Q: What does HSE06 give for ClCsNa2O (P4/mbm)?
A: The calculated electronic band gap is 2.1 eV.

Task: estimate the LDA result for MgNi2 (Pnma) (on the lattice of MgPd2).
Answer: N(E) within ~0.4 eV of EF 1.615 states/eV per atom and largest atomic spin magnetic moment 0.000 μ_B

Task: estimate the r2SCAN+rVV10 result for Ti2NiCd5 (I4/mmm).
Answer: atomic volume 18 Å^3/atom

As measured, unstrained As2V3 (P4/m) has a = 9.413, c = 3.336 Å (diffraction).
Q: What does PBEsol give for As2V3 (P4/m) ((110) plane strained biaxially by -1.5%)?
A: The cell length c is 3.201 Å, the calculated density is 7.260 g/cm³, the average nearest-neighbour interatomic distance is 2.436 Å, the shortest As nearest-neighbour distance is 2.383 Å, the longest As bond length in the first coordination shell is 2.706 Å and the out-of-plane strain normal to (110) is 1.149 %.

Q: What does r²SCAN give for CrMn5Mo4Ni2 (C2/m)?
A: The bulk modulus K is 292 GPa.

Task: estimate the PBEsol result for InLa2Pd2 (P4/mbm).
Answer: N(E) within ~0.2 eV of EF 0.578 states/eV per atom, isotropic shear modulus μ (Hill approximation) 29.70 GPa, Young's modulus E in the Hill approximation 79.31 GPa, C11 108.0 GPa, C12 61.19 GPa and C13 68.71 GPa

Q: What does WC give for CdCoMnSi (P4mm) ((100) plane strained biaxially by +3.6%)?
A: The magnetic moment is 0.6 Bohr magnetons per atom.

Q: What does r²SCAN give for Ba2Hf3O9Sr (P4/mmm) (at 4.5 GPa)?
A: The lattice constant a is 4.111 Å, the cell length c is 12.33 Å, the calculated density is 8.300 g/cm³, the average nearest-neighbour interatomic distance is 2.218 Å, the shortest Hf nearest-neighbour distance is 2.022 Å and the longest Hf bond length in the first coordination shell is 2.076 Å.

Task: estimate the HSEsol result for Fe7W6 (R-3m).
Answer: N(E) within ~0.4 eV of EF 0.506 states/eV per atom, spin polarisation in the vicinity of the Fermi level 0.58 % and largest atomic spin magnetic moment 2.984 μ_B

Q: What does PBEsol give for Hf5Si2Sn (I4/mcm)?
A: The ΔEf is -0.7 eV/atom.

Task: estimate the r²SCAN result for ordered BeSnP1.5Sb0.5 (C2).
Answer: calculated electronic band gap 0.6 eV

Task: estimate the r²SCAN result for Sr3Lu2O5Te (P4/mmm).
Answer: me* 0.41 m_e

Q: What does LDA give for Cl3Mo (Pm-3m) (at 1.5 GPa) (remark: doubtful)?
A: The extinction coefficient κ (λ = 193 nm) is 1.192.

Q: What does SCAN+rVV10 give for AgMo3 (Pm-3n) (constrained to the Mo3Ir lattice)?
A: The calculated electronic band gap is 0.0 eV.

Task: estimate the PBEsol result for GaHf4NiRu2 (R-3m).
Answer: N(E) within ~0.2 eV of EF 0.690 states/eV per atom

Q: What does TPSS give for Nb2C (P-3m1)?
A: The N(E) within ~0.2 eV of EF is 0.420 states/eV per atom.

Q: What does LDA+SOC give for ordered TaMo0.5W0.5SiC3 (Cm)?
A: The N(E) within ~0.4 eV of EF is 0.442 states/eV per atom.

Q: What does PBEsol give for Ni5Sn (R32) (non-spin-polarized)?
A: The atomic volume is 12 Å^3/atom.

Q: What does GAM give for ordered NbPd2In0.5Ga0.5 (Pmmm)?
A: The ΔEf is -0.4 eV/atom.

Task: estimate the DD-RSH-CAM result for Cs2I5OTa (I4mm).
Answer: calculated minimum direct band gap 3.051 eV

Q: What does MACE-MPA-0 (machine-learned potential) give for ordered CuGa0.5Al0.5S2 (P1)?
A: The ΔE vs. I-42m order is 35.30 meV per atom.

Q: What does HISS give for Ag2SrTe2 (P-3m1) (remark: doubtful: the cell is unstable against strain in DFT)?
A: The C44 is 5.11 GPa and the Hill-averaged Poisson ratio is 0.374.

Q: What does optB86b-vdW give for Fe2P2U (P4/nmm) ((001) plane strained biaxially by +0.5%)?
A: The calculated electronic band gap is 0.0 eV.

Q: What does r²SCAN give for Cu6Ge (R-3m)?
A: The ΔEf is 0.0 eV/atom.

Q: What does MACE-MPA-0+D3(BJ) (machine-learned potential) give for Ca3LuNP2 (Immm)?
A: The atomic volume is 21 Å^3/atom.

Q: What does PBEsol+SOC give for Ba2N2Ni (I4/mmm)?
A: The magnetic moment is 0.4 Bohr magnetons per atom.

Q: What does rev-vdW-DF2 give for AuC2GeHf4 (P-6m2) ((0001) plane strained biaxially by -3%)?
A: The N(E) within ~0.2 eV of EF is 0.486 states/eV per atom.

Experiment gives unstrained Nb2O5 (orthorhombic, Pbam) a band gap of 3.5 eV.
Task: estimate the PBEsol result for R-Nb2O5 (C2/m) (+1.5% biaxial strain in the (100) plane, other dimensions held).
Answer: calculated minimum direct band gap 2.900 eV

As measured, unstrained Cr3Ir (Pm-3n) has a volume of 12.71 Å³/atom (diffraction).
Q: What does PBEsol give for A15 Cr3Ir ((001) plane strained biaxially by -1.5%)?
A: The atomic volume is 12 Å^3/atom.

Task: estimate the PBEsol result for BaSrAu2Sn (Cm).
Answer: atomic volume 28 Å^3/atom

Q: What does PBEsol give for ordered In0.75Ga0.25Sb (P-4m2)?
A: The calculated electronic band gap is 0.0 eV.

Task: estimate the r2SCAN+D3(BJ) result for HfS6VZr (Cm) (antiferromagnetic order between adjacent (110) planes).
Answer: magnetic moment 0.0 Bohr magnetons per atom